1. In2SeS in No. 31, (100) slab, 8.2 Å thick film: BLYP+D3 E_vac − E_VBM 5.3 eV
2. CsYHgSe3 in No. 63, (110) slab, 4.1 Å thick film: GGA-PBEsol calculated band-gap energy 1.8 eV; vs observed: bulk CsYHgSe3 (Cmcm): band gap = 2.54 eV (single crystal, (001) face, single-crystal optical absorption)
3. SrCu2Sb2 in No. 129, V_{Cu}⁰ defect (5-fold site), 30-site supercell: r2SCAN meta-GGA mean outward displacement of first-shell atoms from the defect site -0.041 Å, maximum host-atom displacement Δr_max 0.082 Å
4. In2AlGaN4 in No. 6: MACE-MPA-0+D3(BJ) (machine-learned potential) mean atomic volume 13 Å³/atom
5. MnFe2Ni in No. 47: MEAM (force field) (remark: without LO-TO splitting) top zone-centre optical mode 257 cm^-1
6. K4ZnCd3O6 in No. 1: GGA-PBEsol effective mass of electrons 0.20 m_e
7. LaAlO3 in No. 140, (100) slab, 5.4 Å thick film: GGA-PBE E_vac − E_VBM 5.6 eV
8. BaSrRuO4 in I4mm, (100) surface, 7.8 Å film: GGA-PBEsol density of electronic states g(E) within roughly 0.2 eV on either side of the Fermi level 0.647 states/eV per atom
9. Pb2Be2MgS5 in C2/m, (100) surface, 6.4 Å film: GGA-PBEsol calculated direct gap Eg,dir 1.334 eV
10. SiGe7 in No. 160, V_{Ge}⁰ defect (site 3 of 3), (111) biaxial strain ε = +1.6%, 32-atom cell, Si-rich limit: optB88-vdW (remark: doubtful: it includes the strain energy of another functional's geometry) defect formation energy 2.5 eV
11. TiNb2AlC2 in No. 156: GGA-PBEsol density of electronic states g(E) within roughly 0.4 eV on either side of the Fermi level 0.339 states/eV per atom
12. Ir2ZnSi2 in No. 164, (0001) slab, 11.0 Å thick film: GGA-PBE density of electronic states g(E) within roughly 0.2 eV on either side of the Fermi level 0.304 states/eV per atom
13. MgCd3O4 in No. 221: CHGNet 0.3.0 (machine-learned potential) K0 132 GPa
14. ZrTiS2Se2 in No. 6, two-dimensional crystal, 2-layer: PBE+D3(BJ) ⟨dNN⟩ 2.497 Å, height difference Δz between the highest and lowest atoms 8.906 Å, mean spacing of neighbouring layers 5.832 Å
15. Al6As2PSb3 in P31m: SevenNet-0+D3(BJ) (machine-learned potential) K0 64 GPa
16. PdCrSb2 in No. 164: GGA-PBEsol (remark: without LO-TO splitting) top zone-centre optical mode 243 cm^-1
17. MgZnO2 in No. 156, V_{Zn}⁰ defect (site 2 of 3), 36-site supercell: GGA-PBEsol (remark: doubtful: the moment doesn't fit the electron count, so bands are partly filled on this k-mesh) total spin magnetic moment of the cell 1.755 μB, highest spin magnetic moment among all atomic sites 0.301 μB
18. B19 MoIr, (100) slab, 6.7 Å thick film: GGA-PBE work function φ 4.9 eV
19. MoPb2 in P6222, (0001) surface, 7.6 Å film: GGA-PBE calculated band-gap energy 0.0 eV
20. TaIrSi in Pnma: r2SCAN meta-GGA unit cell dimension a 6.408 Å, b-axis lattice constant 3.785 Å, c 7.284 Å; vs observed: a = 6.381, b = 3.787, c = 7.268 Å (diffraction, on the paper's own axes)
21. Al2In2GaAs5 in No. 6: GGA-PBEsol E_form -0.3 eV atom⁻¹
22. Pt2GeSi, thin (100)-oriented layer, approximately 7 Å thick, indexed in the ordered unit cell, with Ta on the outermost Ge sites: DFT-LDA work function φ 4.7 eV
23. NiTeSe in No. 156, (11-20) slab, 9.3 Å thick film: DFT-LDA surface energy 0.9 J/m²
24. MgHgI4 in P21/m, neutral Mg vacancy, 24-atom cell, from the pure elements: PBE+D3 (remark: doubtful: it includes the strain energy of another functional's geometry) defect formation energy 4.3 eV
25. TaMoS2Se2 in No. 156, V_{Ta}⁰ defect, 24-site supercell: DFT-LDA density of electronic states g(E) within roughly 0.4 eV on either side of the Fermi level 0.246 states/eV per atom
26. TaNbN2 in No. 174: r²SCAN+rVV10 calculated band-gap energy 0.0 eV
27. RhAl3 in No. 123: MACE-MPA-0 (machine-learned potential) E_form -0.5 eV atom⁻¹
28. Hf3As2S3 in No. 189, V_{Hf}⁰ defect, 24-site supercell, all Δμ = 0 relative to the elemental phases: r2SCAN meta-GGA defect formation energy 5.2 eV
29. Sr2NbTiO6 in P4/mmm: DFT-LDA density of electronic states g(E) within roughly 0.4 eV on either side of the Fermi level 0.201 states/eV per atom
30. BiSc3Se2Te3S, sheet: MACE-MPA-0 (machine-learned potential) E_form -1.2 eV atom⁻¹
31. HfZr2Se6 in No. 148, two-dimensional crystal, 4-layer: PBE+D3(BJ) (remark: doubtful: the gap is so narrow that the bands may be inverted) reciprocal of the direction-averaged inverse hole effective mass 0.179 m_e
32. IrCuAl4 in No. 97, (100) slab, 6.1 Å thick film: GGA-PBE surface energy 1.5 J/m²